Simulation summary

In the lab, unstrained Fe3Ge (P63/mmc) shows a = 5.175, c = 4.226 Å.
Task: estimate the DFT (PBEsol) result for D019 Fe3Ge (P63/mmc) (-3.6% biaxial strain in the (0001) plane).
Answer: lattice constant a 4.876 Å, lattice constant c 4.238 Å, density 9.141 g/cm³, mean distance to the nearest neighbour 2.413 Å, shortest distance from Ge to its first shell of neighbours 2.438 Å and longest distance from Ge to its first shell of neighbours 2.555 Å

Task: estimate the DFT (r2SCAN) result for Pt$_4$Ba$_2$GeSb$_3$ (P$\bar{4}$m2, no. 115).
Answer: lattice constant a 4.711 Å, lattice constant c 10.57 Å, density 10.57 g/cm³, mean distance to the nearest neighbour 2.846 Å, shortest distance from Pt to its first shell of neighbours 2.646 Å and longest distance from Pt to its first shell of neighbours 2.745 Å

Task: estimate the r2SCAN+D3(BJ) result for Ag$_2$S$_3$ (R$\bar{3}$m, no. 166).
Answer: lattice constant a 3.664 Å, lattice constant c 22.61 Å, density 5.911 g/cm³, mean distance to the nearest neighbour 2.554 Å, shortest distance from Ag to its first shell of neighbours 2.538 Å and longest distance from Ag to its first shell of neighbours 2.616 Å

Task: estimate the DFT (r2SCAN) result for CuBaTe$_2$ (P4/nmm, no. 129) (ε$_{biax}$ = +1% in the (001) plane).
Answer: lattice constant a 4.958 Å, lattice constant c 10.25 Å, density 6.012 g/cm³, mean distance to the nearest neighbour 2.836 Å, shortest distance from Cu to its first shell of neighbours 2.552 Å and longest distance from Cu to its first shell of neighbours 2.725 Å

Task: estimate the hybrid DFT (HSE06) result for Ta$_2$MgS$_4$ (Imm2, no. 44) (P = 12 GPa).
Answer: lattice constant a 3.226 Å, lattice constant b 12.88 Å, lattice constant c 5.534 Å, density 7.427 g/cm³, mean distance to the nearest neighbour 2.419 Å and shortest distance from Mg to its first shell of neighbours 2.462 Å

Q: What does rev-vdW-DF2 give for Ti$_2$ZrHfS$_4$Se$_4$ (C2/m, no. 12)?
A: The lattice constant a is 24.37 Å, the lattice constant b is 3.576 Å, the lattice constant c is 6.188 Å, the density is 5.155 g/cm³, the mean distance to the nearest neighbour is 2.555 Å and the β of the conventional cell is 104.7 °.

Q: What does DFT (r2SCAN) give for GaIn$_7$P$_2$As$_6$ (Pmm2, no. 25) (ε$_{biax}$ = -1% in the (001) plane)?
A: The lattice constant a is 4.202 Å, the lattice constant b is 8.407 Å, the lattice constant c is 12.13 Å, the density is 5.367 g/cm³, the mean distance to the nearest neighbour is 2.550 Å and the shortest distance from As to its first shell of neighbours is 2.469 Å.

Task: estimate the DFT (r2SCAN) result for Sc$_4$SbTe$_4$ (C2/m, no. 12).
Answer: lattice constant a 13.81 Å, lattice constant b 4.140 Å, lattice constant c 10.19 Å, density 5.347 g/cm³, mean distance to the nearest neighbour 2.914 Å and β of the conventional cell 120.1 °